First-principles data

* Pd2FeNiO4 (C2/m): DFT (PBE) density of states within about 0.2 eV of the Fermi level 0.724 states/eV per atom, spin polarisation near the Fermi level -24.04 %, largest spin moment on one atom 1.166 μB
* Ag (Fm-3m): DFT (PBEsol) volume 17 Å³ per atom [experiment: volume 16.87 Å³/atom (diffraction)]
* ZnMnMgN3 (Cc), (100) in-plane biaxial strain of -1.2%: DFT (PBE) theoretical band gap 0.0 eV
* Lu2CH2 (I-4m2), using the Y2CH2 cell parameters: rev-vdW-DF2 mean electron mass 1.55 electron masses
* TiAl2MgO6 (R-3): DFT (PBEsol) density 3.717 g/cm³, mean distance to the nearest neighbour 1.874 Å, lattice constant a 4.976 Å, lattice constant c 13.88 Å, mean distance from the Al site to its 3 nearest neighbours 1.838 Å
* Al2PAs (R3m), +2.4% biaxial strain in the (0001) plane: HSE06@PBE theoretical smallest direct gap 2.528 eV
* AlPtCoTi (P4mm): DFT-LDA density of states within about 0.2 eV of the Fermi level 0.865 states/eV per atom, mean Fermi velocity 2.816 10⁵ m/s
* β-Sn3N4, -3% [0001] uniaxial strain: DFT (r2SCAN) theoretical band gap 0.6 eV [experiment: unstrained Sn3N4 (γ, spinel, Fd-3m): band gap 1.55 eV]
* lisitsynite (KBSi2O6): DFT (r2SCAN) volume 12 Å³ per atom [experiment: volume 12.23 Å³/atom (diffraction)]
* PbSi4CGe4 (R3m), under an applied pressure of 2 GPa: GFN1-xTB (tight binding) volume 21 Å³ per atom
* GaAlAs2 (P-4m2), using the AlGaP2 cell parameters: DFT-LDA lowest optical phonon at the zone centre (negative if imaginary) 56.31 cm⁻¹
* MnP-type PdSi (Pnma), +1.5% biaxial strain in the (001) plane: DFT (PBE) volume 15 Å³ per atom [experiment: unstrained PdSi (Pnma): volume 14.51 Å³/atom (diffraction)]